Calculated properties

crystal	space group	case	functional	remark	result	experimental value
HfH2S2	C2/m	-	TASK	doubtful	electron band mass 0.66 m0	-
YCo$_2$Ge$_2$	I4/mmm, no. 139	-	DFT-PBEsol	-	ρ 7.667 g/cm^3; avg. NN distance r$_{NN}$ 2.451 Å; unit cell dimension a 3.902 Å; cell length c 10.02 Å; mean distance between the yttrium site and the 16 closest atoms 3.108 Å	a = 3.97, c = 10.06 Å (ThCr2Si2-type tetragonal, 300 K, powder x-ray diffraction)
SrAg$_2$Pt	Cmcm, no. 63	-	DFT-PBEsol	-	K$_0$ 72 GPa	-
Ir$_2$Co$_3$	I4/mmm, no. 139	-	PET-OMat-S (machine-learned potential)	-	softest optical mode frequency at q = 0 (negative if unstable) 114.7 cm⁻¹	-
MnNi$_5$Ga$_4$	P4/mmm, no. 123	on the lattice of MnNi5Al4	DFT-r2SCAN	-	density of electronic states g(E) within roughly 0.2 eV on either side of the Fermi level 0.465 states/eV per atom; spin polarisation in the vicinity of the Fermi level -14.49 %; maximum spin magnetic moment on a single atom 3.622 μ_B	-
Ti$_3$NbAl$_2$N$_2$	P3m1, no. 156	-	DFT-r2SCAN	-	unit cell dimension a 2.990 Å; cell length c 13.78 Å; ρ 4.958 g/cm^3; avg. NN distance r$_{NN}$ 2.276 Å	-
FeCoPI	Pmm2, no. 25	-	DFT (LDA)	-	V/N 17.2 A^3/atom	-
ordered In$_{0.75}$Al$_{0.25}$P	R$\bar{3}$m, no. 166	-	r²SCAN+D4	doubtful	density of electronic states g(E) within roughly 0.2 eV on either side of the Fermi level 0.441 states/eV per atom	-
Co7GeSi6	P4/mmm	-	DFT-r2SCAN	-	density of electronic states g(E) within roughly 0.4 eV on either side of the Fermi level 0.380 states/eV per atom; spin polarisation in the vicinity of the Fermi level -40.18 %; maximum spin magnetic moment on a single atom 0.887 μ_B	-
Pb6STe5	C2/m	-	DFT (LDA)	-	calculated band gap E$_g$ 0.62 eV	-
Hf$_2$PtSe$_6$	R$\bar{3}$, no. 148	-	r²SCAN+D3(BJ)	-	V/N 24.2 A^3/atom	-
Y3Zn2Ga	P-3m1	+0.8% biaxial strain in the (0001) plane	SevenNet-0 (machine-learned potential)	-	strain energy per atom 0.807 meV atom⁻¹; half-trace of the in-plane stress tensor (compression negative) 0.683 GPa	-